First-principles data

## strontiofluorite (strontium fluoride), -1.6% (110) biaxial strain
PBEsol results
CBM effective mass: 0.51 m0

## InGaS2 in P-6m2, at 2 GPa
GW (G0W0@PBE) results
calculated min. direct gap: 1.949 eV

## NbTaCSi in R3m
SevenNet-0 (machine-learned potential) results
lowest zone-centre optic mode frequency (negative when imaginary): 134.3 cm^-1

## xenotime-type lanthanum orthophosphate
PBEsol results
D_calc: 4.766 g/cm3
average nearest-neighbour interatomic distance: 1.703 Å
a-axis lattice constant: 7.200 Å
lattice constant c: 6.289 Å
average distance from the La site to its 8 nearest neighbors: 2.482 Å
lab value: LaPO4 (monazite, P21/c): density = 5.08 g/cm³ (calculated from cell)

## NiCoIn in P63/mmc, external pressure of 16 GPa
PBE results
remark: doubtful
largest single-site spin moment (m_max): 0.131 Bohr magnetons

## HfGeZrTiO8 in I-4, +0.8% (001) biaxial strain
r2SCAN results
directionally averaged hole effective mass (harmonic mean): 2.230 m0
energy relative to the unstrained structure: 1.694 meV atom⁻¹
mean in-plane stress (negative in compression): 3.726 GPa

## Fe2O3 in R-3c, +1.6% biaxial strain in the (0001) plane
PET-OMat-S (machine-learned potential) results
energy relative to the unstrained structure: 6.023 meV atom⁻¹
mean in-plane stress (negative in compression): 5.625 GPa

## Ru6Rh7Co in P3m1, +2% (0001) biaxial strain
PBEsol results
net magnetization: 0.11 Bohr magnetons per atom

## Mg2Cu3Ag in R-3m
PBE results
formation enthalpy: -0.09 eV atom⁻¹

## tungsten(VI) oxide in P1, -1.5% (001) biaxial strain
PBE results
remark: doubtful
CBM effective mass: 2.30 m0
lab value: unstrained WO3 (P21/c): electron mass = 0.9 m_e (298 K, approximate value)

## WRe3Te8 in Imm2
rev-vdW-DF2 results
formation enthalpy: 0.13 eV atom⁻¹

## calcium cyanamide in R-3m
PBEsol results
lowest zone-centre optic mode frequency (negative when imaginary): 249.7 cm^-1
average high-frequency dielectric constant: 3.449
isotropically averaged refractive index n(λ → ∞): 1.857
optical anisotropy Δn (ne − no): 0.511

## CdHgSSe in R3m
MACE-MPA-0+D3(BJ) (machine-learned potential) results
elastic constant C44: 8.92 GPa

## NaNbSe2 in P63/mmc, +2.4% (0001) biaxial strain
PBEsol results
CBM effective mass: 0.61 m0

## Ag2CuAl in P3m1, uniaxial [11-20] strain of +1.6%
LDA results
electronic density of states near the Fermi level (within about 0.2 eV): 0.212 states/eV per atom

## TiWSn6 in C2/m
LDA results
electronic density of states near the Fermi level (within about 0.2 eV): 0.836 states/eV per atom
largest single-site spin moment (m_max): 0.000 Bohr magnetons

## YCo4Ni in P-6m2, shear strain of +2.25% between the [11-20] and [0001] directions
SevenNet-0 (machine-learned potential) results
energy relative to the unstrained structure: 1.209 meV atom⁻¹
tangential stress: 1.242 GPa

## SnPt3S6Se2 in P3m1
PBE+D3(BJ) results
volume per atom: 19.3 Å3/atom

## CoAl7 in Pmmm, +1% (001) biaxial strain
PBE results
electronic density of states near the Fermi level (within about 0.2 eV): 0.374 states/eV per atom
energy relative to the unstrained structure: 1.723 meV atom⁻¹
mean in-plane stress (negative in compression): 1.817 GPa

## SbTe in Fm-3m
PBEsol results
D_calc: 6.890 g/cm3
average nearest-neighbour interatomic distance: 3.109 Å
a-axis lattice constant: 6.218 Å
average distance from the Sb site to its 6 nearest neighbors: 3.109 Å

## chalcopyrite AIS, -2% (110) biaxial strain
HSE06@PBE results
calculated min. direct gap: 1.437 eV
lab value: unstrained AgInS2 (chalcopyrite, I-42d): band gap = 1.9 eV (298 K, low-temperature form)

## AlB3N3P in P3m1
TPSS results
calculated VBM–CBM gap: 0.67 eV

## La3InC in Pm-3m
PBEsol results
a-axis lattice constant: 5.165 Å
D_calc: 6.549 g/cm3
average nearest-neighbour interatomic distance: 2.797 Å
lab value: a = 5.2 Å (powder X-ray diffraction)

## PZO in Amm2, +1.6% (001) biaxial strain, out-of-plane dimension fixed
CHGNet 0.3.0+D3(BJ) (machine-learned potential) results
energy relative to the unstrained structure: 7.242 meV atom⁻¹
mean in-plane stress (negative in compression): 4.548 GPa

## WMoO6, sheet, +1.5% uniaxial strain along a shortest lattice vector, other dimensions held
rev-vdW-DF2 results
remark: doubtful
electron affinity: 7.29 eV

## CdSnO2 in P4/nmm
PBE+D3(BJ) results
D_calc: 6.745 g/cm3
average nearest-neighbour interatomic distance: 2.232 Å
a-axis lattice constant: 4.043 Å
lattice constant c: 7.927 Å
average distance from the Cd site to its 4 nearest neighbors: 2.213 Å

## VNbO4 in I-4m2, -0.5% (100) biaxial strain
LDA results
electronic density of states near the Fermi level (within about 0.2 eV): 0.615 states/eV per atom
spin polarization near the Fermi level: 88.78 %
largest single-site spin moment (m_max): 1.516 Bohr magnetons

## gallium(III) phosphide in P-6m2
WC results
remark: doubtful: it includes the strain energy of another functional's geometry
relative energy E_rel (reference: R-3m structure): 359.5 meV atom⁻¹

## Al4PAs3 in P-43m, uniaxial [001] strain of +1%
PBEsol results
lowest zone-centre optic mode frequency (negative when imaginary): 94.71 cm^-1

## VN in P63/mmc, +1% biaxial strain in the (0001) plane
PBE results
volume per atom: 8.8 Å3/atom
lab value: unstrained VN (Fm-3m): volume = 8.77 Å³/atom (diffraction)

## Al4SbPS3 in P-6m2
PBE results
a-axis lattice constant: 7.668 Å
lattice constant c: 3.732 Å
D_calc: 3.119 g/cm3
average nearest-neighbour interatomic distance: 2.457 Å
shortest bond length from P to its first coordination sphere: 2.359 Å
longest center-to-vertex distance in the P coordination polyhedron: 2.359 Å

## V4AlSe8 in F-43m
WC results
net magnetization: 0.37 Bohr magnetons per atom